Computed values

## orthorhombic AlInPAs (Pmm2), -2% [100] uniaxial strain
GGA-PBEsol results
remark: doubtful
me*: 0.30 m_0

## orthorhombic Hg2Cd2SeSTe2 (Pmm2), (010) biaxial strain, ε = -0.75%
GGA-PBEsol results
first-shell Se bond distance (max.): 2.697 Å
out-of-plane strain ε⊥ for the (010) orientation: 0.740 %

## trigonal W4Se7Te (P3m1), (0001) biaxial strain, ε = +1%
PBE+D3(BJ) results
calculated Eg (direct): 1.056 eV

## tetragonal ZnPbGeSe4 (I-4)
rev-vdW-DF2 results
remark: doubtful: it includes the strain energy of another functional's geometry
E_form: -0.33 eV per atom

## tetragonal Ni2PCl (P-4m2), (001) biaxial strain, ε = +2%
GGA-PBE results
E(ε) − E(0): 3.327 meV atom⁻¹
average in-plane stress (σxx + σyy)/2 (tensile > 0): 1.781 GPa

## simple cubic Ge (Pm-3m)
r²SCAN results
DOS within ~0.2 eV of EF: 0.438 states/eV per atom
average Fermi velocity: 14.68 10⁵ m/s
Voigt–Reuss–Hill shear modulus: 30.68 GPa
isotropic Young's modulus in the Voigt–Reuss–Hill (VRH) scheme: 81.69 GPa
elastic constant C11: 168.7 GPa
elastic constant C12: 36.63 GPa
expt.: Ge (Fd-3m): shear modulus 54.5 GPa (isotropic aggregate from single-crystal elastic data), Young's modulus 132 GPa

## monoclinic GeSi4 (C2/m)
GGA-PBE results
harmonic average of the effective mass of holes over crystal directions: 0.194 m_0

## PdTe2, two-dimensional structure, ε_biax = +1% in plane
GLLB-SC results
calculated band-gap energy: 1.95 eV

## orthorhombic ZnMgSSe (Pmm2), +2% [001] uniaxial strain
GW (G₀W₀@PBE) results
calculated Eg (direct): 3.051 eV

## tetragonal Al2RuRh (P4/mmm)
PET-OMat-S (machine-learned potential) results
remark: without LO-TO splitting
highest optical phonon frequency at Γ: 338 1/cm

## orthorhombic Ta10Ge3Si3 (Fmm2), +2% [100] uniaxial strain
r²SCAN results
first-shell Ta bond distance (max.): 3.196 Å
mean transverse normal strain: -0.537 %

## orthorhombic SnZr2HfO8 (C222)
MACE-MPA-0+D3(BJ) (machine-learned potential) results
lowest zone-centre optic mode frequency (negative when imaginary): 98.90 1/cm

## ScNbH2 (Pmmm), +2.4% uniaxial strain along [100]
GGA-PBE results
DOS within ~0.2 eV of EF: 0.487 states/eV per atom
average Fermi velocity: 3.059 10⁵ m/s
E(ε) − E(0): 4.075 meV atom⁻¹
uniaxial tensile stress (negative in compression): 4.594 GPa

## chalcopyrite GaCuSe2
PBE+D3 results
calculated Eg (direct): 0.192 eV
expt.: band gap 1.65 eV (chalcopyrite, direct)

## hexagonal W3Cr2N5 (P-6m2)
DFT-LDA results
DOS within ~0.2 eV of EF: 0.699 states/eV per atom

## NbS2, two-dimensional structure
GGA-PBEsol results
work function Φ: 6.11 eV

## B2 AlNi, under 2.5 GPa
SCAN results
DOS within ~0.2 eV of EF: 0.394 states/eV per atom
average Fermi velocity: 7.594 10⁵ m/s

## monoclinic SnGaInO5 (P2/m)
GGA-PBE results
remark: doubtful
harmonic average of the effective mass of holes over crystal directions: 4.149 m_0

## monoclinic WTaGe2Si2 (Cm)
PET-OMAD-S (machine-learned potential) results
E_form: -0.29 eV per atom

## Fe5CrO8 (P2/m)
PBE+U results
largest local spin magnetic moment μ_spin: 4.250 μ_B

## cubic SnK4S4 (P-43m), (001) biaxial strain, ε = +1.5%
GGA-PBE results
crystal density: 2.305 g cm⁻³
avg. NN distance rNN: 2.800 Å
minimum first-shell distance around Sn: 2.436 Å
first-shell Sn bond distance (max.): 2.436 Å
out-of-plane strain ε⊥ for the (001) orientation: -0.931 %

## monoclinic Ru2NiPt (C2/m)
LAK results
remark: doubtful: it includes the strain energy of another functional's geometry
E_form: 0.15 eV per atom

## hexagonal HfN (P6_3/mmc)
GGA-PBEsol results
volume: 11.8 Å3/atom
expt.: HfN (Fm-3m): volume 11.53 Å³/atom (diffraction)

## trigonal GaCoNa2O4 (P-3m1), under 20 GPa
GGA-PBE results
ΔV/V0: -11.38 %

## monoclinic ZnHg2Te3 (C2), uniaxial [001] strain of +1%, laterally clamped
GGA-PBEsol results
E(ε) − E(0): 0.521 meV atom⁻¹
uniaxial tensile stress (negative in compression): 0.621 GPa

## hexagonal AlGaIn2O6 (P-6m2), (11-20) biaxial strain, ε = +2%
GGA-PBEsol results
remark: doubtful
harmonic average of the effective mass of holes over crystal directions: 1.851 m_0

## spinel TiCo2O4 (Fd-3m)
r²SCAN results
remark: doubtful: it includes the strain energy of another functional's geometry
E_form: -2.06 eV per atom
expt.: formation enthalpy -1447 kJ/mol (298 K)

## InGa3N4 (P3m1)
DFT-LDA results
calculated Eg (direct): 0.380 eV
expt.: In0.25Ga0.75N (alloy, wurtzite, P63mc): band gap 2.71 eV (film, spectroscopic ellipsometry)

## rhombohedral NbTaLiNaO6 (R3), (0001) biaxial strain, ε = -0.8%
GGA-PBE results
lattice constant a: 5.346 Å
lattice parameter c: 14.01 Å
crystal density: 5.746 g cm⁻³
avg. NN distance rNN: 1.976 Å
minimum first-shell distance around Li: 2.200 Å
first-shell Li bond distance (max.): 2.238 Å

## tetragonal NbGe2 (I4/mmm)
PET-MAD-S 1.6 (machine-learned potential) results
bulk modulus B: 134 GPa

## orthorhombic Ti2ZrHfSe8 (C222)
GGA-PBEsol results
volume: 23.4 Å3/atom

## Bi2Sb4Se6Te3, two-dimensional structure
GGA-PBE results
ionization energy: 5.53 eV